{"formula": "BaZnGaF₇", "sg": "P2₁/c", "xc": "r2SCAN", "cell volume per atom [Å³ per atom]": 13.1, "measured": "volume = 13.11 Å³/atom (295 K, diffraction)"}